Calculated properties

zirconium silicon sulfide (ZrSiS) (No. 129) / PBE+D3(BJ) / crystallographic density D$_x$ 5.059 g/cm3 / avg. NN distance r$_{NN}$ 2.587 Å / length of lattice vector a 3.521 Å / unit cell dimension c 8.017 Å / mean distance d$_{avg}$ of the 4 nearest atoms from the S site 2.635 Å; vs measured: density = 4.96 g/cm³ (tetragonal, calculated from X-ray cell), a = 3.544, c = 8.055 Å (tetragonal layered, powder XRD)
strontium metaplumbate (SrPbO$_3$) (No. 140) / PBE / crystallographic density D$_x$ 7.394 g/cm3 / avg. NN distance r$_{NN}$ 2.278 Å / length of lattice vector a 5.933 Å / unit cell dimension c 8.747 Å / minimum pair distance r$_{min}$ around Pb sites 2.187 Å; vs measured: SrPbO3 (orthorhombic distorted perovskite, Pnma): density = 7.79 g/cm³